At the r2SCAN+D3(BJ) level, the (11-20) surface of beta-MoSi2 in P6222 (6.1 Å film) shows an electron work function of 4.25 eV. When MoSi2 (I4/mmm) is measured, the work function is 4.5 eV (approximate mid-value of reported values).

At the DFT (r2SCAN) level, a N-for-O substitution (N_O) (3-fold site) in K3NbO8 in I-42m (1 of 16 replaced) shows a ΔE_sub of 2.67 eV.

At the DFT (PBEsol) level, the neutral Pd vacancy (V_Pd) (site 1 of 3) in PtPd5Si3 in Amm2 (supercell size: 36 atoms) shows a near-Fermi-level density of states (DOS, window half-width ≈ 0.4 eV) of 0.223 states/eV per atom.

At the MACE-MPA-0 (machine-learned potential) level, the neutral Nb vacancy (V_Nb) in Hf2NbCN2 in P3m1 (24-atom simulation cell, with respect to the elemental phases) shows an energy of formation of 2.81 eV.

At the PBE+D3(BJ) level, an ultrathin sheet of Ge5SiAsP5 in Cm (3-layer) shows a mean NN distance of 2.346 Å, a thickness t measured between outermost atomic centres of 17.31 Å and an average spacing between neighboring layers of 6.175 Å.

At the DFT (PBEsol) level, the (11-20) surface of BaCd2P2 in P-3m1 (4.5 Å film) (remark: doubtful: it includes the strain energy of another functional's geometry) shows a specific surface energy of 0.63 J/m^2.

According to DFT (LDA), the (110) surface plane of chalcopyrite-type zinc germanium phosphide (thickness t = 5.8 Å) has an EA of 5.35 eV. In experiments on ZnGeP2 (I-42d), the electron affinity is 3.5 eV.

At the DFT (PBEsol) level, TiZnRh2 in P4/mmm shows a near-Fermi-level density of states (DOS, window half-width ≈ 0.4 eV) of 0.196 states/eV per atom.

At the DFT (PBEsol) level, In2Al5AsSb3P3 in Cm shows a formation energy per atom of -0.26 eV per atom.

According to DFT (PBE), the (110) surface plane of Na2CdPb in F-43m (thickness t = 5.3 Å) has an electron work function of 2.82 eV.

According to DFT (PBEsol), an Ag-for-Zn substitution (Ag_Zn) (next to 12 Zn) in MoZn7 in Fm-3m (1 of 28 replaced) has an a-axis length of 7.685 Å, a doped-site bond distance d_avg, averaged over the 12 nearest neighbours of 2.732 Å and a relative change in mean atomic volume of 0.437 %.

According to DFT (r2SCAN), the (100) surface plane of RuCuAl4 in I422 (thickness t = 5.9 Å) has a near-Fermi-level density of states (DOS, window half-width ≈ 0.2 eV) of 0.582 states/eV per atom.

At the optB88-vdW level, an ultrathin sheet of HfSn3Te4S4 shows a near-Fermi-level density of states (DOS, window half-width ≈ 0.4 eV) of 0.211 states/eV per atom.

According to DFT (r2SCAN), the (001) surface plane of PtSn4 in Ccce (thickness t = 13.1 Å) has an electron work function of 4.37 eV. In the lab, PtSn4 (orthorhombic PtSn4, Ccce) shows a work function of 4.7 eV (film, (010) face, photoemission secondary electron cut-off).

At the DFT (PBEsol) level, ordered In0.375Al0.5Ga0.125As in Amm2 (remark: doubtful: it includes the strain energy of another functional's geometry) shows a formation energy per atom of -0.31 eV per atom.

According to DFT (PBE), Pb substituting for Na in NaMnO2 in P2/c (1 in 8) has a ΔE_sub of 3.60 eV.